Within PET-OMat-S+D3(BJ) (machine-learned potential), Mg3Zn5O8 in Cm is found to have a volume per atom of 12.0 A^3/atom.
When Pd (Fm-3m) is measured, a = 3.89 Å (fcc) and the density is 12.02 g/cm³ (cubic, 293 K). Within DFT-PBEsol, fcc Pd is found to have a length of lattice vector a of 3.873 Å, a mass density of 12.16 g/cm³ and an average nearest-neighbor distance of 2.739 Å.
When NiSi (Pnma) is measured, the density is 5.92 g/cm³. NiSi in P6_3/mmc was studied in DFT-PBE, where its mass density equals 5.602 g/cm³, its average nearest-neighbor distance equals 2.358 Å, its length of lattice vector a equals 3.514 Å, its lattice parameter c equals 4.811 Å and its shortest Ni–X distance (X any atom) equals 2.358 Å.
TaP in P-6m2 (-1.5% biaxial strain in the (11-20) plane) was studied in LDA (VWN), where its DOS within ~0.2 eV of E_F equals 0.163 states/eV per atom and its average Fermi velocity equals 4.226 10⁵ m/s.
PbSnTe2 in P4/mmm (+1.6% uniaxial strain along [001]) was studied in PET-OMat-S (machine-learned potential), where its energy relative to the unstrained structure equals 2.480 meV per atom and its uniaxial stress (+ tensile, − compressive) equals 1.389 GPa.
PbSrNb2O6 in P4/mmm (-1.2% biaxial strain in the (001) plane) was studied in DFT-PBE, where its volume per atom equals 13.3 A^3/atom.
half-Heusler ScPdSb in F-43m was studied in PET-OMat-S (machine-learned potential), where its minimum optical phonon frequency ω_min at the Γ point (imaginary modes negative) equals 160.5 cm⁻¹.
Ga2PSb in R3m (-3% biaxial strain in the (0001) plane, other dimensions held) was studied in DFT-r2SCAN, where its calculated band gap E_g equals 0.00 eV.
In the lab, unstrained SrF2 (Fm-3m) shows a refractive index of 1.44 (nominal over transparency range). In the lab, unstrained SrF2 (fluorite, Fm-3m) shows an electronic permittivity of 2.08. fluorite-type SrF2 (-2.25% biaxial strain in the (001) plane) was studied in DFT-PBEsol, where its minimum optical phonon frequency ω_min at the Γ point (imaginary modes negative) equals 230.7 cm⁻¹, its mean electronic dielectric constant ε_∞ equals 2.303, its long-wavelength index of refraction (isotropic average) equals 1.518 and its refractive index difference n_e − n_o equals 0.015.
Measurements on unstrained BiFeO3 (R3c) find a volume of 12.48 Å³/atom (diffraction). Within SevenNet-l3i5 (machine-learned potential), alpha-BiFeO3 (-0.75% biaxial strain in the (0001) plane) is found to have a volume per atom of 12.8 A^3/atom.
InGaPAs in C2 (C2 order) was studied in MACE-MPA-0 (machine-learned potential), where its ΔH_f equals -0.30 eV atom⁻¹.
HfTi3Si4 in Pm (-1.2% biaxial strain in the (001) plane) was studied in DFT-PBE, where its calculated band gap E_g equals 0.00 eV.
GeSi2 in P-3m1 (-1.2% biaxial strain in the (0001) plane) was studied in GFN1-xTB (tight binding), where its energy relative to the unstrained structure equals 3.644 meV per atom and its direction-averaged in-plane stress σ_ip (positive for tension) equals -2.181 GPa.
Within DFT-PBE, R8 Ge in R-3 (remark: doubtful) is found to have a DOS within ~0.2 eV of E_F of 0.114 states/eV per atom.
As measured, Hg3S2Cl2 (I213) has a = 8.94 Å (Guinier powder X-ray diffraction) and a density of 6.9 g/cm³ (α (corderoite), body-centred cubic, from X-ray cell). corderoite (Hg3S2Cl2) in I2_13 was studied in DFT-PBE, where its length of lattice vector a equals 9.202 Å, its mass density equals 6.281 g/cm³, its average nearest-neighbor distance equals 2.583 Å, its d_min(S–first shell) equals 2.439 Å and its longest S bond length in the first coordination shell equals 2.439 Å.
GdOs2As2 in P4/nmm was studied in PBE+U, where its ΔH_f equals -0.35 eV atom⁻¹.
Y4Al4Ge3Si in Amm2 was studied in PET-MAD-S 1.6 (machine-learned potential), where its K_0 equals 82 GPa.
Experimentally, PbSe (Fm-3m) has a volume of 28.45 Å³/atom (120 K, diffraction). Within rVV10, rock-salt PbSe in Fm-3m is found to have a volume per atom of 30.3 A^3/atom.
ilmenite-type MnNiO3 was studied in SevenNet-0 (machine-learned potential), where its volume per atom equals 9.9 A^3/atom.
GaPO4 in I-4 was studied in DFT-r2SCAN, where its C33 equals 58.22 GPa, its C44 equals 20.23 GPa, its Poisson's ratio from the Hill-averaged bulk and shear moduli equals 0.197, its longitudinal wave speed c_L in a polycrystal equals 4.142 km s⁻¹, its transverse acoustic velocity v_T in polycrystalline form equals 2.546 km s⁻¹ and its Debye temperature from elastic constants equals 340.2 K.
Experiment gives LiNbO3 (R3c) a volume of 10.61 Å³/atom (293 K, diffraction). Within PET-OMAD-S (machine-learned potential), trigonal LiNbO3 is found to have a volume per atom of 10.5 A^3/atom.
MgAg2In in Fm-3m (-4.5% uniaxial strain along [111]) was studied in DFT (LDA), where its calculated band gap E_g equals 0.00 eV.
Sr2N in R-3m (+0.8% uniaxial strain along [0001]) was studied in PW91, where its volume per atom equals 30.1 A^3/atom.
Al3B5As8 in Pm was studied in PBE+D3(BJ), where its DOS within ~0.4 eV of E_F equals 0.234 states/eV per atom.